VCuTe2 [P21/m, monoclinic], ↑↓↑↓ spin order by HSE06 hybrid DFT => maximum local spin moment 1.964 μ_B
LaAgAuGa2 [P4/nmm, tetragonal] by HSEsol => wavenumber of the lowest-lying optical phonon at the Brillouin zone centre (negative if imaginary) 39.51 1/cm
Cd2ZnC10N4O8H14Cl4 [P-1, triclinic] by r2SCAN+rVV10 => mean atomic volume 12 Å³/atom
SrCaZnP2 [Cmc21, orthorhombic] by HSE06 hybrid DFT => longest P–neighbour distance in the first coordination sphere 3.136 Å
Mg3Al3Si2TaO14 [P321, trigonal] by MACE-MPA-0 (machine-learned potential) => wavenumber of the lowest-lying optical phonon at the Brillouin zone centre (negative if imaginary) -139.3 1/cm
MgPd3Cu2 [P-3m1, trigonal], +3% isotropic strain within the (10-10) plane by AM05 (remark: doubtful: the k-mesh, or the interpolation on it, may be too coarse) => electronic density of states near the Fermi level (within about 0.2 eV) 0.230 states/eV per atom
FePt4Zn [P4/mmm, tetragonal], -1.5% isotropic strain within the (001) plane by PBEsol+DMFT => largest screened d-shell local moment in the paramagnetic phase 2.583 μ_B, largest unscreened (instantaneous) d-shell local moment 2.815 μ_B
C16H10O4S10 [P-1, triclinic], at a pressure of 2 GPa by PET-MAD-S 1.6+D3(BJ) (machine-learned potential) => mean atomic volume 12 Å³/atom [observed: C16H10O4S10 (P-1) at ambient pressure: volume 13.41 Å³/atom (110 K, diffraction)]
Y4InTe2S [I4/mmm, tetragonal] by GGA-PBEsol => electronic density of states near the Fermi level (within about 0.2 eV) 0.320 states/eV per atom
Fe5Al3 [Cmmm, orthorhombic], +1.5% [001] uniaxial strain, lateral dimensions fixed by HISS (remark: doubtful: the cells may be in different spin or electronic states, so their differences needn't come from the stated change) => net magnetization 1.5 μB/atom
NaMgSb [P4/nmm, tetragonal], +2% uniaxial deformation along [110] by LAK => mean atomic volume 28 Å³/atom [observed: unstrained NaMgSb (P4/nmm): volume 27.57 Å³/atom (diffraction)]
Be2Mg3Se2Te3 [R3m, rhombohedral], +1% isotropic strain within the (0001) plane by SCAN+rVV10 => hole conductivity effective mass (directional harmonic mean) 0.490 m₀, strain energy 1.397 meV per atom, mean in-plane stress σ_∥ (positive = tensile) 0.871 GPa